[r2SCAN-L] AgPO3 (C2/m): volume = 11.1 Å3/atom; vs measured: AgPO3 (P21/c): volume = 13.11 Å³/atom (diffraction)
[optB88-vdW] MgRuGa (Pmmm), +1.6% equibiaxial strain in (100): electronic density of states near the Fermi level (within about 0.2 eV) = 0.649 states/eV per atom, mean Fermi speed = 4.225 10⁵ m/s, strain energy = 3.799 meV per atom, mean in-plane stress σ∥ (positive = tensile) = 2.004 GPa
[r2SCAN+D3(BJ)-ATM] NaBC (P6_3/mmc), -3% equibiaxial strain in (0001) (remark: without LO-TO splitting): highest phonon wavenumber at q = 0 (without LO–TO splitting) = 1222 cm-1
[GGA-PBEsol] Mg2SeTe (P3m1), +6.75% shear, axes [0001] and [1-100]: lowest zone-centre optic mode frequency (negative when imaginary) = 44.60 cm-1, lattice thermal conductivity at 300 K, averaged over x, y and z = 7.562 W m⁻¹ K⁻¹, κph(300 K) perpendicular to the c axis = 8.095 W m⁻¹ K⁻¹, lattice thermal conductivity parallel to c (300 K) = 6.495 W m⁻¹ K⁻¹, average κL at 300 K (isotopically pure) = 7.866 W m⁻¹ K⁻¹
[EAM (force field)] CoPt4Ni (P4/mmm), uniaxial [100] strain of +1.5%: volume = 13.6 Å3/atom
[r2SCAN+SOC] CaYRh4 (F-43m): volume = 17.6 Å3/atom
[HISS] TaNiTi2 (P4/mmm): computed energy band gap = 0.00 eV
[r2SCAN meta-GGA] Ca6SnO8 (Fm-3m), at 3 GPa (remark: without LO-TO splitting): highest phonon wavenumber at q = 0 (without LO–TO splitting) = 547 cm-1
[r2SCAN+D3(BJ)] K2AcLaTe4 (P2/m): volume = 39.6 Å3/atom
[PET-MAD-S 1.6 (machine-learned potential)] Y3Sc3RhSi2 (P-62m): volume = 22.5 Å3/atom
[SCAN] HfPd3 (Pm-3m): volume = 15.5 Å3/atom; vs measured: HfPd3 (P63/mmc): volume = 15.57 Å³/atom (diffraction)
[GGA-PBEsol] Zn2GeS4 (I-42m): calculated density = 3.808 g/cm³, mean NN distance = 2.257 Å, a-axis length = 5.389 Å, c-axis length = 9.960 Å, Zn-site bond length averaged over the 4 nearest neighbours = 2.322 Å
[SevenNet-l3i5 (machine-learned potential)] HfMoSi2C4 (P3m1) (remark: doubtful: the cell is unstable against strain in DFT): Hill-averaged shear modulus GH = 59.79 GPa, Hill Young's modulus EH = 161.7 GPa, elastic stiffness constant C11 = 306.9 GPa, elastic stiffness constant C12 = 143.8 GPa, elastic stiffness constant C13 = 105.9 GPa, elastic stiffness constant C33 = 321.9 GPa
[DSH] K3AlP2 (Ibam), +2.4% equibiaxial strain in (001): computed energy band gap = 1.85 eV
[DFT-LDA] Mo6B3C (Amm2), -1.5% equibiaxial strain in (001): electronic density of states near the Fermi level (within about 0.2 eV) = 0.496 states/eV per atom, strain energy = 5.925 meV per atom, mean in-plane stress σ∥ (positive = tensile) = -5.742 GPa
[HSE06 hybrid DFT] PdTe2 (P-3m1): lowest zone-centre optic mode frequency (negative when imaginary) = 63.63 cm-1
[r2SCAN meta-GGA] Ga4NAs3 (Cm): E_f = -0.32 eV/atom
[HSE03+SOC] Sc4Se3STe2 (C2), -2% biaxial strain in the (010) plane: computed smallest valence-to-conduction band gap at the same k-point = 1.702 eV, strain energy = 8.635 meV per atom, mean in-plane stress σ∥ (positive = tensile) = -2.682 GPa
[PBEsol+D3(BJ)-ATM] Rb4TeSe (P4/mmm): E_f = -1.04 eV/atom
[r2SCAN meta-GGA] WVC2 (Pmm2): calculated density = 10.91 g/cm³, mean NN distance = 2.148 Å, a-axis length = 2.761 Å, b-axis length = 2.870 Å, c-axis length = 4.968 Å, V-site bond length averaged over the 6 nearest neighbours = 2.143 Å
[GGA-PBEsol] In2Al2PSb3 (P-4m2): volume = 29.4 Å3/atom
[rSCAN] BaMg2In2 (I4/mmm) (remark: doubtful: it includes the strain energy of another functional's geometry): E_f = -0.42 eV/atom
[r2SCAN+D3(BJ)-ATM] TaCuGa2 (P4/mmm): E_f = -0.21 eV/atom
[HSE06 hybrid DFT] SnGeSi6 (Pmm2), pressurized to 2 GPa: a-axis length = 3.928 Å, b-axis length = 3.928 Å, c-axis length = 11.16 Å, calculated density = 3.470 g/cm³, mean NN distance = 2.383 Å, smallest first-neighbour distance of germanium = 2.396 Å
[r2SCAN+rVV10] WMoTe4 (R3m): computed smallest valence-to-conduction band gap at the same k-point = 1.005 eV
[GGA-PBEsol] Sr3V2O8 (R-3m), -3% equibiaxial strain in (10-10): computed smallest valence-to-conduction band gap at the same k-point = 3.821 eV; vs measured: unstrained Sr3V2O8 (R-3m): band gap = 3.45 eV (powder, 295 K, UV-visible diffuse reflectance)
[r2SCAN meta-GGA] Ti2TaC3 (Immm): electronic density of states near the Fermi level (within about 0.2 eV) = 0.253 states/eV per atom, isotropically averaged Drude plasma energy = 5.704 eV, orientationally averaged ρλ figure of merit = 10.85 10⁻¹⁶ Ω m²
[HSE06 hybrid DFT] MgHf2Pd3 (P4/mmm): E_f = -0.77 eV/atom
[GGA-PBEsol] TiNiCoAl (F-43m), pressurized to 8 GPa (remark: without LO-TO splitting): highest phonon wavenumber at q = 0 (without LO–TO splitting) = 361 cm-1
[LDA+SOC] CsRbThBaS4 (P2/m) (remark: doubtful: it includes the strain energy of another functional's geometry): E_f = -1.88 eV/atom
[r2SCAN meta-GGA] CuAlS2 (P-4m2), pressurized to 6 GPa: computed smallest valence-to-conduction band gap at the same k-point = 2.321 eV; vs measured: CuAlS2 (chalcopyrite, I-42d) at ambient pressure: band gap = 3.5 eV (298 K)
[r2SCAN meta-GGA] chalcopyrite ZnGeP2 (I-42d), biaxially strained by +1% in the (110) plane, cell otherwise fixed: static relative permittivity = 12.4; vs measured: unstrained ZnGeP2 (chalcopyrite, I-42d): static permittivity = 11.48